Crystal & Space group & System & Functional & Remark & Result & lab value \\
\hline
C3 Nb2 Zr1 & Immm, no. 71 & neutral Zr-site vacancy (V$_\text{Zr}$), cell size N$_{atoms}$ = 30 & SCAN+rVV10 & - & near-Fermi-level density of states (DOS, window half-width ≈ 0.4 eV) 0.265 states/eV per atom & - \\
rock salt hafnium nitride & Fm$\bar{3}$m, no. 225 & - & PBEsol & - & atomic volume 11.4 A^3/atom & volume = 11.53 Å³/atom (diffraction) \\
As1 Mn1 Pd5 & P4/mmm, no. 123 & neutral Pd-site vacancy (V$_\text{Pd}$) (11-fold site), supercell size: 28 atoms, reference: pure elements & r2SCAN+rVV10 & - & formation energy 1.52 eV & - \\
Hf1 Se4 Ti1 & Imma, no. 74 & neutral antisite Ti on the Hf sublattice (Ti$_\text{Hf}$), supercell size: 24 atoms, reference: pure elements & r2SCAN+rVV10 & doubtful: it includes the strain energy of another functional's geometry & formation energy 0.79 eV & - \\